Computed values

* Cu2CoF6 [Cc]: r²SCAN+U shear modulus G 23.1 GPa, E 61.3 GPa, Poisson's coefficient ν 0.33, D_calc 4.70 g/cm^3, hydrostatic bulk modulus 49.5 GPa, universal anisotropy 2.1
* MgMn2Sb4O12 [P1]: r²SCAN+U shear modulus G 34.8 GPa, E 93.6 GPa, Poisson's coefficient ν 0.34, D_calc 5.41 g/cm^3, hydrostatic bulk modulus 89.8 GPa, universal anisotropy 4.3
* Ba2PdIn3 [Cm]: r2SCAN shear modulus G 14.1 GPa, E 37.2 GPa, Poisson's coefficient ν 0.32, D_calc 6.47 g/cm^3, hydrostatic bulk modulus 30.7 GPa, universal anisotropy 3.9
* MgZrRh [P4/nmm]: r2SCAN shear modulus G 54.7 GPa, E 137 GPa, Poisson's coefficient ν 0.25, D_calc 6.65 g/cm^3, hydrostatic bulk modulus 86.5 GPa, universal anisotropy 0.50
* HgCdS2 [R3m]: r²SCAN+rVV10 shear modulus G 14.5 GPa, E 40.4 GPa, Poisson's coefficient ν 0.39, D_calc 6.19 g/cm^3, hydrostatic bulk modulus 62.5 GPa, universal anisotropy 1.6
* NiCo3Te8 [R-3m]: r²SCAN+rVV10 shear modulus G 14.4 GPa, E 39.0 GPa, Poisson's coefficient ν 0.36, D_calc 7.37 g/cm^3, hydrostatic bulk modulus 42.3 GPa, universal anisotropy 7.9
* GdCo2B2 [I4/mmm]: r2SCAN shear modulus G 109 GPa, E 264 GPa, Poisson's coefficient ν 0.21, D_calc 8.21 g/cm^3, hydrostatic bulk modulus 147 GPa, universal anisotropy 0.38
* MoO3 [P63/m]: r2SCAN shear modulus G 27.5 GPa, E 67.4 GPa, Poisson's coefficient ν 0.23, D_calc 3.88 g/cm^3, hydrostatic bulk modulus 31.6 GPa, universal anisotropy 1.8; vs observed: MoO3 (molybdite, Pnma): density 4.72 g/cm³
* Si [P2221]: r2SCAN shear modulus G 59.5 GPa, E 146 GPa, Poisson's coefficient ν 0.23, D_calc 2.25 g/cm^3, hydrostatic bulk modulus 90.0 GPa, universal anisotropy 0.14; vs observed: Si (Fd-3m): shear modulus 64.1 GPa, Young's modulus 163 GPa (single crystal, listed for {111} crack plane), Poisson's ratio 0.28 (298 K); Si (diamond type, Fd-3m): density 2.33 g/cm³; Si (diamond, Fd-3m): bulk modulus 98.8 GPa
* AgInBr4 [P-42c]: r²SCAN+rVV10 shear modulus G 3.1 GPa, E 8.7 GPa, Poisson's coefficient ν 0.38, D_calc 4.55 g/cm^3, hydrostatic bulk modulus 12.2 GPa, universal anisotropy 0.55
* SrCuZn(PO4)2 [P-1]: r2SCAN shear modulus G 46.3 GPa, E 119 GPa, Poisson's coefficient ν 0.29, D_calc 4.45 g/cm^3, hydrostatic bulk modulus 89.4 GPa, universal anisotropy 0.54
* Ti6PtSn [Pm-3]: r2SCAN shear modulus G 69.0 GPa, E 178 GPa, Poisson's coefficient ν 0.29, D_calc 7.44 g/cm^3, hydrostatic bulk modulus 142 GPa, universal anisotropy 0.11
* Ti2VTe4 [Cm]: r2SCAN shear modulus G 32.0 GPa, E 79.3 GPa, Poisson's coefficient ν 0.24, D_calc 6.19 g/cm^3, hydrostatic bulk modulus 50.5 GPa, universal anisotropy 0.56
* FeGe2 [Fm-3m]: r2SCAN shear modulus G 26.1 GPa, E 70.9 GPa, Poisson's coefficient ν 0.36, D_calc 6.92 g/cm^3, hydrostatic bulk modulus 82.2 GPa, universal anisotropy 0.95; vs observed: FeGe2 (tetragonal, I4/mcm): density 7.7 g/cm³
* Al3CrO6 [Pc]: r²SCAN+U shear modulus G 151 GPa, E 378 GPa, Poisson's coefficient ν 0.25, D_calc 4.31 g/cm^3, hydrostatic bulk modulus 250 GPa, universal anisotropy 0.05
* antifluorite Li2Se: r2SCAN shear modulus G 28.5 GPa, E 67.4 GPa, Poisson's coefficient ν 0.18, D_calc 2.88 g/cm^3, hydrostatic bulk modulus 35.3 GPa, universal anisotropy 0.03; vs observed: density 2.83 g/cm³ (fluorite, X-ray)
* AgInF6 [R-3]: r2SCAN shear modulus G 22.2 GPa, E 54.0 GPa, Poisson's coefficient ν 0.22, D_calc 5.03 g/cm^3, hydrostatic bulk modulus 28.4 GPa, universal anisotropy 3.8
* SnNb3O6 [P63/mcm]: r2SCAN shear modulus G 58.0 GPa, E 151 GPa, Poisson's coefficient ν 0.30, D_calc 5.79 g/cm^3, hydrostatic bulk modulus 115 GPa, universal anisotropy 5.7
* C11H12FIN4O3 [P1]: r²SCAN+rVV10 shear modulus G 7.8 GPa, E 20.0 GPa, Poisson's coefficient ν 0.27, D_calc 2.10 g/cm^3, hydrostatic bulk modulus 12.4 GPa, universal anisotropy 3.2
* Sc3RhPt2Ga3 [P-62m]: r2SCAN shear modulus G 45.5 GPa, E 122 GPa, Poisson's coefficient ν 0.35, D_calc 9.11 g/cm^3, hydrostatic bulk modulus 127 GPa, universal anisotropy 1.0
* Cr2N [Pbcn]: r2SCAN shear modulus G 127 GPa, E 300 GPa, Poisson's coefficient ν 0.18, D_calc 6.26 g/cm^3, hydrostatic bulk modulus 157 GPa, universal anisotropy 0.29; vs observed: Cr2N (P-31m): density 6.51 g/cm³ (X-ray density), bulk modulus 275 GPa; Cr2N (hexagonal, P-31m): Young's modulus 313.8 GPa
* Ti2AlN [R3m]: r2SCAN shear modulus G 128 GPa, E 306 GPa, Poisson's coefficient ν 0.19, D_calc 4.34 g/cm^3, hydrostatic bulk modulus 166 GPa, universal anisotropy 0.03; vs observed: Ti2AlN (211 MAX phase, P63/mmc): Young's modulus 285 GPa; Ti2AlN (H phase): bulk modulus 169 GPa (from compression to about 50 GPa); Ti2AlN (MAX phase, hexagonal, P63/mmc): Poisson's ratio 0.18; Ti2AlN (P63/mmc): shear modulus 120 GPa (speed of sound), density 4.31 g/cm³ (ceramic)
* Zr3NiRhAuZn3 [P-6]: r2SCAN shear modulus G 51.4 GPa, E 138 GPa, Poisson's coefficient ν 0.34, D_calc 9.11 g/cm^3, hydrostatic bulk modulus 142 GPa, universal anisotropy 0.67
* Nb3GaSi [Cmmm]: r2SCAN shear modulus G 116 GPa, E 289 GPa, Poisson's coefficient ν 0.25, D_calc 7.67 g/cm^3, hydrostatic bulk modulus 190 GPa, universal anisotropy 0.11